Be3 Cd1 Se1 Te3 [Amm2, No. 38] / HSE03 / volume: 24.0 Å³/atom
PbMg5Se6 [C2/m] / SCAN+rVV10 / volume: 21.8 Å³/atom
Cu1 Ti3 [Fm3̄m, No. 225] / HSE06 (remark: doubtful: the cells may be in different spin or electronic states, so their differences needn't come from the stated change) / volume: 16.3 Å³/atom; vs expt.: Cu1 Ti3 (P4/mmm): volume 15.53 Å³/atom (diffraction)
N2 Zr3 [R3̄m, No. 166] / vdW-DF-cx / volume: 14.3 Å³/atom
Al3 Ni2 [Immm, No. 71], +2% (100) biaxial strain / BEEF-vdW / volume: 13.8 Å³/atom
RbReCl6 [R-3], +0.5% biaxial strain in the (10-10) plane / SevenNet-0 (machine-learned potential) / volume: 30.4 Å³/atom
dehydroxylated pyrophyllite (Al₂Si₄O₁₁), uniaxial strain ε = +0.75% along [010] / rVV10 / volume: 13.2 Å³/atom; vs expt.: unstrained Al2Si4O11 (P-1): volume 13.02 Å³/atom (diffraction)
TiPd2Zn [P4/mmm] / vdW-DF-cx / volume: 14.7 Å³/atom
Ge1 N1 O2 Sc1 [Imma, No. 74] / r2SCAN / volume: 10.1 Å³/atom
Ca1 Hf1 Sb1 [P4/nmm, No. 129] / PBEsol / volume: 25.4 Å³/atom
Ca3SeC3 [Cmmm] / vdW-DF-C09 / volume: 20.6 Å³/atom
Al1 Cu4 Ti1 [Cmmm, No. 65] / MACE-MPA-0 (machine-learned potential) / volume: 13.0 Å³/atom
β-Mg₂Si, uniaxial strain ε = -1% along [111] / PBEsol / volume: 20.9 Å³/atom; vs expt.: unstrained Mg2Si (Fm-3m): volume 21.34 Å³/atom (diffraction)
Bi4 K1 Rb3 Sr4 [I4mm, No. 107] / PET-OMat-S (machine-learned potential) / volume: 48.6 Å³/atom
N3 Sc1 V2 [Immm, No. 71] / rSCAN / volume: 9.4 Å³/atom
Mg3Cu2In [P4/mmm], +0.75% biaxial strain in the (001) plane / r2SCAN / volume: 17.8 Å³/atom
Al1 La1 [Pm3̄m, No. 221] / HSE06 / volume: 27.4 Å³/atom
C1 N1 Ti3 W1 [Amm2, No. 38] / HSE06 / volume: 12.3 Å³/atom
Ge3 Si2 Sn1 [P3m1, No. 156], -0.5% (0001) biaxial strain / GFN1-xTB (tight binding) / volume: 24.3 Å³/atom
fluorite-type CoSi₂ [Fm3̄m, No. 225], +1% (110) biaxial strain / LDA / volume: 12.4 Å³/atom; vs expt.: unstrained CoSi2 (Fm-3m): volume 12.87 Å³/atom (diffraction)
Co3 Ni1 [Pm3̄m, No. 221] / MEAM (force field) / volume: 11.0 Å³/atom
AuCuHgSiS4 [I-4] / r2SCAN / volume: 20.5 Å³/atom
Al3 Au5 [P4/mmm, No. 123] / PBEsol / volume: 16.1 Å³/atom
Al2PAs [R-3m] / GFN1-xTB (tight binding) / volume: 16.8 Å³/atom
low-pressure Mg₃BN₃, -0.75% (0001) biaxial strain / r2SCAN / volume: 12.2 Å³/atom; vs expt.: unstrained Mg3BN3 (P63/mmc): volume 12.46 Å³/atom (diffraction)
Cu3 Hg2 S3 Te2 [R3m, No. 160] / vdW-DF3-opt1 / volume: 22.6 Å³/atom
CaAg2SiSTe3 [Cm] / MACE-MPA-0 (machine-learned potential) / volume: 30.4 Å³/atom
As1 P2 Se1 Y4 [P2/m, No. 10], -0.75% (001) biaxial strain / BEEF-vdW / volume: 23.4 Å³/atom
Pb5 S2 Se1 Te2 [C2/m, No. 12] / r2SCAN / volume: 30.3 Å³/atom
Hf2MoIn [P4/mmm] / HSE06 / volume: 20.1 Å³/atom
Pt1 Rh3 [Pmm2, No. 25] / BEEF-vdW / volume: 14.8 Å³/atom
Li2BaTiO4 [I-42m], +0.75% uniaxial strain along [001] / rigid-ion Morse (force field) / volume: 13.4 Å³/atom